Simulation summary

Experiment gives C18H10F2N2O4 (P-1) a volume of 10.92 Å³/atom (293 K, diffraction). r²SCAN+rVV10 predicts that C$_{18}$H$_{10}$F$_{2}$N$_{2}$O$_{4}$ (space group P$\bar{1}$, #2) has an average volume per atom of 10.0 Å³/atom.
DFT-r2SCAN predicts that Pd$_{12}$Au$_{3}$Ge (space group P4/mmm, #123) has an average volume per atom of 15.3 Å³/atom.
r²SCAN+rVV10 predicts that C5H12GaN (space group P21/c) has an average volume per atom of 8.6 Å³/atom.
r²SCAN+U gives Pu2NaF8 (space group P-1, #2) an average volume per atom of 13.8 Å³/atom.
DFT-r2SCAN gives Co$_{2}$Rh$_{3}$ (space group Immm, #71) an average volume per atom of 12.8 Å³/atom.
DFT-r2SCAN gives PdPt$_{7}$Ge$_{2}$Bi$_{2}$ (space group I4/mmm, #139) an average volume per atom of 19.6 Å³/atom.
DFT-r2SCAN predicts that Sc$_{10}$As$_{3}$Se$_{3}$ (space group P$\bar{6}$2m, #189) has an average volume per atom of 19.3 Å³/atom.
DFT-r2SCAN gives AgZn$_{8}$Ga$_{5}$ (space group I$\bar{4}$, #82) an average volume per atom of 16.9 Å³/atom.
DFT-r2SCAN gives Y2HgO4 (space group C2/m) an average volume per atom of 14.8 Å³/atom.
DFT-r2SCAN gives Fe$_{6}$CoRh$_{5}$ (space group Immm, #71) an average volume per atom of 13.1 Å³/atom.
DFT-r2SCAN predicts that Y$_{2}$MgRu (space group Pnma, #62) has an average volume per atom of 25.5 Å³/atom.
r²SCAN+rVV10 gives Au(O2)Cl (space group C2/c) an average volume per atom of 18.6 Å³/atom.
DFT-r2SCAN predicts that LaMn$_{10}$Si$_{2}$ (space group C2, #5) has an average volume per atom of 15.1 Å³/atom.
DFT-r2SCAN predicts that Y2HfRh5B2 (space group P4/mbm) has an average volume per atom of 14.9 Å³/atom.
DFT-r2SCAN predicts that Ag$_{4}$CuSn$_{3}$Se$_{8}$ (space group C2/m, #12) has an average volume per atom of 22.2 Å³/atom.
DFT-r2SCAN gives CaRhAs2 (space group P4/nmm) an average volume per atom of 20.1 Å³/atom.